First-principles data

[DFT-r2SCAN] hafnium titanium oxide HfTiO4 in R-3m, same cell size and shape as HfZrO4: calculated band gap = 1.66 eV [observed: HfTiO4 (orthorhombic, Pbcn): optical gap 3.42 eV (film, annealed, indirect allowed transition, XPS Hf:Ti 0.38:0.62, optical absorption)]
[PET-OMat-S (machine-learned potential)] AlTaO4 in Cmc21, +3% uniaxial strain along [001]: V/N = 12.5 Å³ per atom [observed: unstrained AlTaO4 (C2/m): volume 11.73 Å³/atom (diffraction)]
[DFT-PBEsol] hafnium tin oxide Hf2SnO6 in I4/mmm, P = 4 GPa: CBM effective mass = 0.31 m0
[PET-OMat-S+D3(BJ) (machine-learned potential)] SrGaGeH in P3m1, (10-10) biaxial strain, ε∥ = +2%, ε⊥ = 0 (remark: without LO-TO splitting): highest-frequency Γ mode without LO–TO splitting = 1127 1/cm
[DFT-PBE] BaMnSb2 in I4/mmm: largest atomic spin magnetic moment = 3.631 μ_B [observed: ordered moment 3.95 μB (for Mn, at 4 K, by neutron diffraction, on a single crystal)]
[PBE+D3] Bi6S2Se3Te4 in Cm (remark: doubtful: the gap is so narrow that the bands may be inverted): CBM effective mass = 0.09 m0
[DFT-PBEsol] silver gallium zirconium oxide AgGaZr2O6 in P4/mmm: V/N = 13.3 Å³ per atom
[DFT-PBEsol] tantalum manganese sulfide Ta4MnS8 in P6_3/mmc (remark: not the ground state): calculated band gap = 0.00 eV [observed: band gap 0 eV (metallic, no gap)]